Simulation summary

- Pd₅CaSe (space group P4/mmm): r2SCAN+rVV10 wavenumber of the lowest-lying optical phonon at the Brillouin zone centre (negative if imaginary) 86.52 cm-1
- GaAl₄P₅ (space group Imm2): PBE+D2 theoretical E_gap 1.6 eV
- fluorite-type LuH2 (space group Fm-3m), +1.5% biaxial strain in the (110) plane: GGA-PBEsol (remark: without LO-TO splitting) highest optical phonon frequency at Γ 1183 cm-1 [experiment: unstrained LuH2 (Fm-3m): highest zone-centre phonon 1200 cm⁻¹ (powder, Raman spectroscopy)]
- Ni₃Sn₄ (space group C2/m): AM05 N(E) within ~0.2 eV of E_F 0.409 states/eV per atom
- hawleyite (CdS), uniaxially strained by -1% along [111]: SevenNet-l3i5 (machine-learned potential) mean atomic volume 26 Å³/atom [experiment: unstrained CdS (F-43m): volume 24.81 Å³/atom (diffraction)]
- SnZnTe2 (space group Pmmn), at 4 GPa: GGA-PBEsol D(E_F) 0.344 states/eV per atom
- TiSiC₂ (space group R3m): PET-OMAD-S (machine-learned potential) mean atomic volume 12 Å³/atom
- Mn₂P₂O₇ (space group P2₁/c): r²SCAN (remark: not the ground state; doubtful: it includes the strain energy of another functional's geometry) energy relative to the C2/m phase -0.43 meV atom⁻¹
- 3R-TaS2 (space group R3m): r²SCAN N(E) within ~0.2 eV of E_F 0.732 states/eV per atom, mean carrier speed at the Fermi energy 2.763 10⁵ m/s
- TiMo₂ (space group Fmmm), uniaxially strained by -1% along [010]: GGA-PBE longest center-to-vertex distance in the Ti coordination polyhedron 2.759 Å, average transverse strain 0.321 %
- high-temperature hexagonal CsCuCl₃: GGA-PBE N(E) within ~0.2 eV of E_F 0.817 states/eV per atom, spin polarization near the Fermi level -98.50 %, highest spin moment of any atom 0.531 μ_B [experiment: CsCuCl3 (hexagonal, P6122): ordered moment 0.58 μB (for Cu, 4.2 K)]
- ZrTiO4 (space group Cmmm), +0.75% uniaxial strain along [001]: LDA mean atomic volume 11 Å³/atom